First-principles data

Crystal; Symmetry; System; Theory; Remark; Result; experiment
scheelite-type BaWO4; I41/a; (001) surface, 6.5 Å film; GGA-PBE; -; "mean distance to the nearest neighbour 1.955 Å; distance between the film's outermost nuclei 5.008 Å; shortest distance between two atoms 1.783 Å"; -
Al6As4PSb; #21; -; r2SCAN meta-GGA; -; mean distance from P to its 4 nearest neighbours 2.395 Å; -
KSr2AsI2; P-6m2; (11-20) surface, 6.7 Å film; HSE06@PBE; -; electron affinity 2.18 eV; -
HfTa2C3; P2/m; neutral C vacancy (site 3 of 4), 24-atom cell; LAK; -; density of states within about 0.4 eV of the Fermi level 0.280 states/eV per atom; -
carbon; -; P_{C} in a sheet, 12.5% P-doped; PBE+D3; doubtful: the moment doesn't fit the electron count, so bands are partly filled on this k-mesh; "theoretical widest gap near the Fermi level 0.508 eV; theoretical gap between filled and empty levels 0.000 eV"; -
Ga3InSe3Te; #156; Sb_{Se} (site 2 of 3), substitution level 1/12; DFT-LDA; doubtful; "net spin moment of the cell 0.333 μB; largest spin moment on one atom 0.071 μB"; -
NbVO4; Cmmm; -; r2SCAN meta-GGA; doubtful: the run may have ended in a false, metastable or unconverged electronic or spin state; theoretical band gap 0.00 eV; -
C2TaZr(110) slab; #123; 4.6 Å slab; GGA-PBE; -; work function 3.08 eV; -
CeSn3; -; (111) slab, ≈8 Å thick, Ce → La substitution at the outermost Ce sites; GGA-PBE; -; net moment 0.08 μB/atom; -
cadmium chloride; #166; atomically thin sheet, 5-layer-thick film; PBE+D3(BJ); -; mean electron mass 0.38 m_e; -
NbWTi2O8; Pm; F substituting for O (site 7 of 8), 6.25% F; GGA-PBEsol; -; "lattice constant a 4.755 Å; lattice constant b 2.906 Å; lattice constant c 9.536 Å; mean distance from the doped site to its 3 nearest neighbours 2.132 Å; change in volume per atom 0.828 %"; -
B20 PtAl; P213; Pb substituting for Al, 1 in 16; revPBE; -; density of states within about 0.4 eV of the Fermi level 0.135 states/eV per atom; -
NbWS4; P-6m2; Sc substituting for Nb, 1 in 4; PBE+rVV10L; doubtful: the average over energy may be far from the value at the Fermi level itself, and can even change the other way; density of states within about 0.4 eV of the Fermi level 0.278 states/eV per atom; -
cadmoselite (cadmium selenide); -; -; Stillinger-Weber (force field); -; "elastic constant C44 28.93 GPa; Poisson's ratio (Hill average) 0.255; longitudinal speed of sound in a polycrystal 4.073 km/s; transverse speed of sound in a polycrystal 2.335 km/s; elastic Debye temperature 255.3 K"; C44 13.17 GPa (hexagonal, single crystal, constant electric field), Poisson's ratio 0.38 (polycrystal, 295 K, from pulse-echo speeds of sound), longitudinal speed of sound 3.86 km/s (300 K), transverse speed of sound 1.59 km/s, Debye temperature 180 K
zinc-blende tantalum carbide(110) slab; -; 5.1 Å slab; r²SCAN+SOC; doubtful: it includes the strain energy of another functional's geometry; surface energy 2.34 J/m2; TaC (phase not stated): mean surface energy 1.29 J/m² (1373 K)
CoNi2Al3; P-3m1; -; r²SCAN+rVV10; doubtful: it includes the strain energy of another functional's geometry; energy of formation -0.59 eV/atom; -
CMoTi; #156; -; rSCAN; -; density of states within about 0.4 eV of the Fermi level 0.485 states/eV per atom; -
IrNiSi2; Pmn21; (100) surface, 12.2 Å film; GGA-PBE; -; work function 4.85 eV; -
Ge2O6Zr; #21; -; GGA-PBE; doubtful; hole mass (harmonic mean over directions) 2.844 m_e; -
B1 aluminum nitride(110) slab; -; 10.0 Å slab; GGA-PBEsol; -; surface energy 3.41 J/m2; -
NbRu2Ti(110) slab; #225; 4.4 Å slab; GGA-PBEsol; -; "mean distance to the nearest neighbour 2.534 Å; distance between the film's outermost nuclei 2.166 Å; shortest distance between two atoms 2.534 Å"; -
CoNi2Si6; I4/mmm; (100) surface, 3.8 Å film; r2SCAN meta-GGA; -; density of states within about 0.2 eV of the Fermi level 0.423 states/eV per atom; -
cubic barium zirconate; -; Hf_{Zr}, substitution level 1/8; PET-OMAD-S (machine-learned potential); -; substitution energy -0.37 eV; -
ordered GaP0.5As0.5; #31; -; HSE06@PBE; -; theoretical band gap 1.96 eV; GaP0.5As0.5 (alloy, F-43m): band gap 2.05 eV